Computed values

Task: estimate the SevenNet-l3i5 (machine-learned potential) result for NbP4Ta2W in P-6m2.
Answer: G_VRH 113.9 GPa, E_Hill 292.5 GPa, c11 300.4 GPa, c12 132.8 GPa, c13 193.2 GPa and c33 495.3 GPa

Task: estimate the GGA-PBEsol result for AsCa2Cd2ClS2 in Imm2.
Answer: E_form -1.2 eV per atom

Task: estimate the SCAN+rVV10 result for Hg2SSe in P1.
Answer: E_form -0.2 eV per atom

Q: What does MACE-MPA-0 (machine-learned potential) give for SrCa2MgO4 in Cmmm?
A: The E_form is -2.9 eV per atom.

Task: estimate the PET-MAD-S 1.6 (machine-learned potential) result for Hg4SSe4Zn in Imm2.
Answer: lowest ω_opt(Γ) (< 0 if imaginary) 14.67 cm-1

Q: What does rev-vdW-DF2 give for HfSe5SnTeZr in Cm (remark: doubtful: it includes the strain energy of another functional's geometry)?
A: The enthalpy of mixing ΔH_mix from the Cm end members Hf2ZrSe5Te and Sn2ZrSe5Te is 17.15 meV/atom.

Q: What does PBEsol+SOC give for F6INa in R-3?
A: The E_form is -2.0 eV per atom.

Task: estimate the HSE06+D3 result for Cl2FY in P63/mmc (remark: without LO-TO splitting).
Answer: highest optical phonon frequency at Γ 390 cm-1

Q: What does HSE give for Ca2IrSi in Amm2 (remark: doubtful: it includes the strain energy of another functional's geometry)?
A: The E_form is -0.6 eV per atom.

Q: What does HSE06+D3(BJ) give for Cl6HgMgZn in Cm?
A: The G_VRH is 9.77 GPa, the E_Hill is 25.99 GPa, the max. Γ phonon freq. (computed cell) is 319.5 cm-1, the enthalpy of mixing ΔH_mix from the C2/m end members MgHg2Cl6 and MgZn2Cl6 is 7.388 meV/atom and the ν_VRH is 0.331.

Q: What does r²SCAN give for trimanganese silicide in Pm-3n?
A: The calculated VBM–CBM gap is 0.0 eV.
Experiment gives Mn3Si (Fm-3m) a band gap of 0 eV (a metal, no gap).

Task: estimate the PET-OMAD-S (machine-learned potential) result for MgHgTe2 in I-42d (at 2 GPa) (remark: without LO-TO splitting).
Answer: highest optical phonon frequency at Γ 270 cm-1